Calculated properties

r2SCAN run on BYNO [Fm-3m], +0.75% isotropic strain within the (001) plane finished: ρ = 5.995 g cm⁻³, avg. NN distance rNN = 2.222 Å, shortest Ba–neighbor distance in the first coordination shell = 2.999 Å, maximum distance from Ba to its first-shell neighbors = 3.015 Å, out-of-plane strain ε⊥ for the (001) orientation = -0.376 % [measured: unstrained Ba2YNbO6 (Fm-3m): density 6.11 g/cm³]
LDA run on RuZrSiN [R3m] finished: ρ = 7.118 g cm⁻³, avg. NN distance rNN = 2.212 Å, unit cell dimension a = 3.463 Å, c-axis lattice parameter = 15.80 Å, mean distance d_avg of the 3 nearest atoms from the Ru site = 2.294 Å
PBEsol run on InSc3O6 [R-3] finished: ρ = 4.827 g cm⁻³, avg. NN distance rNN = 2.066 Å, unit cell dimension a = 5.365 Å, c-axis lattice parameter = 28.62 Å, mean distance d_avg of the 6 nearest atoms from the Sc site = 2.127 Å
PBEsol run on TaCs3O8 [I-42m] finished: ρ = 5.311 g cm⁻³, avg. NN distance rNN = 1.898 Å, unit cell dimension a = 7.358 Å, c-axis lattice parameter = 8.173 Å, average distance from the Cs site to its first coordination shell = 2.992 Å [measured: a = 7.394 Å (powder X-ray diffraction)]